Si(110) with H termination away from the reaction site, reaction GeH3Cl(g) → GeH3* + Cl* (dissociative adsorption) at two bonded surface atoms (bare Si and bare Si), cell cross-section 1.25 nm² parallel to the surface by transition-state theory on r2SCAN+rVV10 (remark: this method missed its lab check on barriers) -> log10 of the reaction rate per free site in s⁻¹ from the gas at 1 Torr and 400 °C 4.2, log10 of the reaction rate per free site in s⁻¹ from the gas at 1 Torr and 600 °C 3.7, log10 of the reaction rate per free site in s⁻¹ from the gas at 1 Torr and 800 °C 3.4, log10 of the reaction rate per free site in s⁻¹ from the gas at 1 Torr and 1000 °C 3.2, log10 of the surface reaction rate constant in s⁻¹, starting from the adsorbed state, at 400 °C 11.7, log10 of the surface reaction rate constant in s⁻¹, starting from the adsorbed state, at 600 °C 11.8
cubic RuAl (Pm-3m), (3 -1 1) facet, unreconstructed, vicinal to Al-ended (100), lowest-energy edge termination in PBEsol at midway chemical potentials, whose least coordinated atom is Al with 6 neighbours, stoichiometric by r2SCAN+rVV10 on rescaled PBEsol geometries (remark: not checked against measurements) -> work function 4.19 eV
amorphous Si3N4, surface groups: 4.3 NH2/nm² + 4.3 NH/nm², tetraisopropoxohafnium adsorbed on a full inhibitor layer of acetylacetone (enol) (bound by Hacac + NH2* → C5H7O2* + NH3; 3.4 per nm²), cell footprint 1.16 nm² by r2SCAN+rVV10 (remark: crowded by its periodic images; one patch of a glass that a learned potential made; the slab has a lower form) -> minimum interatomic distance between Hf of the adsorbed molecule and O of the inhibitor layer 2.23 Å, precursor Hf height above the top non-hydrogen atom of the undisturbed layer 1.8 Å, net Bader charge of the adsorbed molecule -0.03 e
bare TiN(100) slab, reaction HfCp(NMe2)3 → Hf(C5H5)(NMe2)2* + NMe2* (HfCp(NMe2)3 = (cyclopentadienyl)tris(dimethylamido)hafnium), cell footprint 1.16 nm² by r2SCAN+rVV10 (remark: crowded by its periodic images) -> d_TS(Hf–N) of the bond cleaved in the reaction 3.79 Å, lower limit of the transition-state imaginary frequency 168 cm⁻¹, zero-point energy correction to the transition-state energy relative to the separated reactants 0.10 eV
InAs (P63mc), slip by 1/3[-1-123] on (11-22), between atomic planes 1.38 Å apart by PBEsol on r2SCAN geometries (remark: not checked against measurements) -> unstable stacking energy, atoms relaxed only perpendicular to the fault plane 1334 mJ/m²
low quartz (SiO2), Sb_Si defect, charge 0, spin 1/2, about C1 symmetry, nucleus: Si with 4 O at 1.60 to 1.63 Å, 3.08 Å from the atom with the most spin by r2SCAN on HSE06 geometries (remark: the isotropic part lacks core polarization) -> isotropic hyperfine constant a(²⁹Si) 10.1 MHz, axial spin-dipolar term b of the ²⁹Si A-tensor (A∥ = a_iso + 2b) -0.59 MHz
amorphous Rh80Al20 (a-Rh80Al20), amorphized by a melt-quench cycle by r2SCAN on PBEsol geometries (remark: one sample is partly crystalline; a learned potential made the glass) -> electronic density of states at the Fermi energy 1.1 states/(eV atom)
a-HfO2 (6.7 OH/nm²), reaction O-H* + RuCp2 → O-Ru(C5H5)* + CpH (RuCp2 = bis(cyclopentadienyl)ruthenium), surface cell area 1.19 nm², p = 10 Pa by transition-state theory on rev-vdW-DF2//r2SCAN+rVV10 (remark: this method missed its lab check on sticking probabilities; one patch of a glass that a learned potential made) -> activation energy for reaction out of the adsorbed state from the Arrhenius equation at 250 °C 1.96 eV, lg(k/s⁻¹) for the reaction starting from the adsorbed state, 250 °C -7.1, log10(k_rev/s⁻¹) at 250 °C 6.8, log10 of the reaction probability at 250 °C -16.1
amorphous InGaZnO4, In atom (bonded to 5 O; 3.04 Å from the defect) at interstitial H (charge -1; as a hydroxyl; nearest metals Ga at 2.3 Å, In at 2.4 Å, Ga at 2.4 Å, Ga at 2.6 Å and In at 3.0 Å) by LAK on r2SCAN geometries (remark: such values missed their lab check, which had only other elements; a learned potential made the glass; metals trap two of the electrons, and in HSE06 such forms are almost never as stable as charge +1; includes a lasting rearrangement of the glass) -> ¹¹⁵In NMR quadrupolar coupling parameter C_Q -171 MHz
V_O near the a-Al2O3/a-SiO2 interface, distance to interface 2 = 0.5 Å, in a-Al2O3, Al coordination number 3 by DFT (r2SCAN) (remark: one site in one model; a metastable level in HSE06; includes a wider rearrangement of the stack; not converged with the cell's size; a lower structure may be missing; the same calculation in HSE06 missed its lab check) -> (+2/+1) charge transition level above the VBM of amorphous Al2O3 3.11 eV
the reaction C2H4* → 2 CH2* on Si-terminated tetragonal WSi2(112) by r2SCAN+rVV10//rev-vdW-DF2 (remark: the same calculation in rev-vdW-DF2 missed its lab check) -> forward barrier E_a,fwd, referenced to the adsorbed reactant 1.73 eV, apparent activation barrier, referenced to the gas-phase reactant 0.11 eV
the reaction SiH2SiH2* → 2 SiH2* on Si-terminated C49-TiSi2(021) (axes a < c < b) by rev-vdW-DF2 (remark: this method missed its lab check; the saddle has no imaginary mode on a rigid slab; an earlier saddle may be higher) -> forward barrier E_a,fwd, referenced to the adsorbed reactant 0.68 eV
bare (100)-oriented germanium surface with asymmetric dimers in a primitive (2×2) pattern, surface Ge atom (bonded to 3 Ge, and to Cl of the adsorbate; 0.5 Å below the adsorbate-free surface's top heavy atom; one of 2 alike) beside reacted Cl2 (split into 2 × Cl (on Ge)), adsorbed at an areal density of 0.78/nm² by r2SCAN ΔSCF on r2SCAN+rVV10 geometries (remark: a 3p hole stands in for the 3d one; other products may be lower) -> Ge 3d5/2 core-level binding energy (CLBE, from the surface's pre-adsorption vacuum level, aligned to one measured peak) 34.24 eV, XPS chemical shift of Ge 3d5/2 from the substrate component 0.44 eV, Ge 3d5/2 XPS shift due to initial-state effects, measured from the substrate's own peak 0.26 eV, final-state (screening) contribution to the Ge 3d5/2 binding energy shift from the substrate line 0.18 eV
SiHCl/Co(0001) adsorption system by r2SCAN+rVV10//rev-vdW-DF2 (remark: the same calculation in rev-vdW-DF2 missed its lab check; some starts fell apart, so it may be short-lived) -> formation energy referenced to gas-phase SiH4, HCl and H2 -1.90 eV
an isolated pair of neutral Cu and Sb atoms, lowest electronic state found, relative to the separate atoms by scalar-relativistic r2SCAN (remark: not checked against measurements) -> potential energy of interaction with the atoms 2.2 Å apart -2.040 eV
interstitial O at the asymmetric 77° grain boundary (9 -5 -4 -3)/(-3 8 -5 -7) in hcp Ru, site ranked 2 of 116 from the most stable by a learned potential, 1.09 solute atoms per nm² by DFT (r2SCAN) -> smallest distance between an oxygen atom and any ruthenium atom 2.01 Å, O solute Bader net charge -0.98 e, volume of the Voronoi polyhedron around the O solute 12.5 Å3
Si2N2O (Cmc21), C on N's site, charge -1, atom: Si with 1 O at 1.65 Å, 1 C at 1.73 Å and 2 N at 1.75 to 1.76 Å, 1.7 Å from the defect by PBEsol ΔSCF on r2SCAN geometries (remark: such values missed their lab check; the frozen core may make Si's shifts 10 to 20% too large) -> E_B(Si 2p) − E_B(Si 2p, perfect crystal) -1.66 eV
a free-standing (-101) film of 8 cation layers cut from monoclinic (P21/c) Hf0.5Zr0.5O2, Hf and Zr in alternate planes, with 3 × (O replaced by NH) on each face per 35 Å² cell by r2SCAN+rVV10 (remark: not checked against measurements) -> mean bond distance from surface NH to its 3 neighbouring cations 2.21 Å, Bader group charge averaged over surface NH species with 3-fold cation coordination -1.21 e, mean bond distance from surface NH2 to its 2 neighbouring cations 2.31 Å, Bader group charge averaged over surface NH2 species with 2-fold cation coordination -0.64 e, average metal–oxygen bond distance for surface O bonded to 3 cations 2.09 Å, avg. Bader charge of surface O (CN = 3) -1.32 e
clean Rh(111), surface Rh atom (bonded to 9 Rh, and to Al of the adsorbate; level with the adsorbate-free surface's top heavy atom) beside reacted AlHMe2 (split into C2H6Al (on Rh) and H (on Rh)), adsorbed at an areal density of 1.01/nm² by r2SCAN ΔSCF on r2SCAN+rVV10 geometries (remark: its lab check passed, but had no case like this; other products may be lower) -> Rh 3d5/2 BE (vs. E_F, one-point calibration to experiment) 306.85 eV, XPS chemical shift of Rh 3d5/2 from the substrate component -0.37 eV, Rh 3d5/2 XPS shift due to initial-state effects, measured from the substrate's own peak -0.52 eV, final-state (screening) contribution to the Rh 3d5/2 binding energy shift from the substrate line 0.15 eV
amorphous In-Ga-Zn oxide (In:Ga:Zn = 2:1:2), In atom (bonded to 5 O; 3.31 Å from the defect) at interstitial H (charge -1; as H on metal; nearest metals In at 1.8 Å, In at 2.0 Å, In at 3.0 Å, Ga at 3.0 Å and Zn at 3.2 Å) by DFT (r2SCAN) (remark: such values missed their lab check, which had only other elements; a learned potential made the glass; usually not the lowest form at this charge) -> ¹¹⁵In NMR quadrupolar coupling parameter C_Q -177 MHz, EFG asymmetry parameter η 0.82
CHC dissociation into CH and atomic C on the Al-terminated (001) surface of θ-CuAl2 by harmonic transition-state theory on optB88-vdW//rev-vdW-DF2 (remark: the same calculation in rev-vdW-DF2 missed its lab check on barriers; the surface itself rearranges) -> log10(k_f/s⁻¹) at 200 °C 3.3, log10(k_f/s⁻¹) at 300 °C 5.0, log10(k_f/s⁻¹) at 400 °C 6.2
gas-phase dissociative ionization e⁻ + Si(iBu)Cl3 → Si(iBu)Cl2⁺ + Cl + 2 e⁻ by r2SCAN-D4//ωB97X-D3(BJ) (remark: not checked against measurements) -> thermochemical onset at 0 K 11.65 eV
the gas-phase dissociative electron attachment e⁻ + CuCl(OH) → Cu(OH)⁻ + Cl by r2SCAN-D4//ωB97X-D3(BJ) (remark: not checked against measurements; the double hybrid and the other functionals disagree) -> thermochemical onset at 0 K 2.48 eV
F atom elimination from ReF2 upon gas-phase electron capture to leave the ReF⁻ anion by r2SCAN-D4//ωB97X-D3(BJ) (remark: not checked against measurements) -> thermochemical onset at 0 K 4.45 eV
amorphous Ga-Zn oxide (Ga:Zn = 2:1), O atom (of those within 4 Å) whose 1s level changes most at an O vacancy holding one H (charge -1; with two electrons trapped on metals) by LAK on r2SCAN geometries (remark: such values missed their lab check; a learned potential made the glass; some sites include a lasting rearrangement of the glass; most sites are probably less stable than at charge +1) -> mean absolute ¹⁷O NQCC (C_Q) of 6 oxygen sites 5.09 MHz, minimum magnitude of the ¹⁷O quadrupolar coupling constant C_Q over 6 sites 4.32 MHz, maximum magnitude of the ¹⁷O quadrupolar coupling constant C_Q over 6 sites 5.77 MHz, spread (1 s.d.) in the absolute value of the nuclear quadrupole coupling constant C_Q of ¹⁷O among 6 sites 0.58 MHz
zinc-blende ZnSe (F-43m), As on Zn's site by r2SCAN with HSE06 band edges (remark: such peaks were too low in GaN) -> emission maximum assuming radiative hole capture by a center of charge 0 0.89 eV
tetragonal LiIrSn4 (I4/mcm) by DFT (r2SCAN) -> unit-cell edge length a 6.624 Å, c 11.398 Å; vs experiment: a = 6.556, c = 11.286 Å (diffraction)
rutile SnO2 (P42/mnm), Zn on Sn's site next to interstitial H, charge -1 by DFT (r2SCAN) -> Bader charge on a single O atom at 4.0 Å from the defect centre -1.30 e, Bader charge on a single Sn atom at 4.5 Å from the defect centre 2.58 e
an O vacancy in amorphous Ga-Zn oxide (Ga:Zn = 5:1), 174-atom sample no. 2 by HISS + transition-state theory with r2SCAN prefactors (remark: a learned potential made the glass; not checked against measurements) -> log10 diffusion coefficient (cm²/s) of the defect with charge +2 at T = 100 °C -27.9, log10 diffusion coefficient (cm²/s) of the defect with charge +2 at T = 200 °C -22.1, log10 diffusion coefficient (cm²/s) of the defect with charge +2 at T = 300 °C -18.2, log10 diffusion coefficient (cm²/s) of the defect with charge +2 at T = 400 °C -15.5
cubic CoSi (P2_13), unsupported 0.88-nm-thick nanosheet with (100) faces, made, film of 16 atomic layers, two mixed Co/Si surfaces cut 0.87 Å above the underlying Co/Si layer, current along the more poorly conducting in-plane <100> direction at 300 K, site-projected using atomic spheres by DFT (r2SCAN) (remark: magnetic here, unlike the bulk, perhaps spuriously; functionals differ widely on its moments) -> G_layer/G_total (ballistic, layer 1 from the top, Co) 11.1 %, G_layer/G_total (ballistic, layer 2 from the top, Si) 1.0 %, G_layer/G_total (ballistic, layer 3 from the top, Si) 1.8 %, G_layer/G_total (ballistic, layer 4 from the top, Co) 15.2 %, G_layer/G_total (ballistic, layer 5 from the top, Co) 11.1 %, G_layer/G_total (ballistic, layer 6 from the top, Si) 0.7 %
clean Mo(110), surface Mo atom (bonded to 10 Mo, and to F of the adsorbate; level with the adsorbate-free surface's top heavy atom; one of 2 alike) beside reacted HF (split into F (on Mo) and H (on Mo)), adsorbed at an areal density of 0.89/nm² by PBEsol ΔSCF on r2SCAN+rVV10 geometries (remark: its lab check passed, but had no case like this; other products may be lower) -> Mo 3d5/2 BE (vs. E_F, one-point calibration to experiment) 227.79 eV, XPS chemical shift of Mo 3d5/2 from the substrate component -0.11 eV
pyridine adsorbed on hydroxylated β-Ga2O3(010), with 5.8 terminal OH and 5.8 bridging OH per nm², coverage 0.73 per nm², intact by r2SCAN+rVV10 -> Bader charge on the adsorbate (net, positive for electron loss) 0.11 e, adsorption-induced vacuum level shift -0.73 eV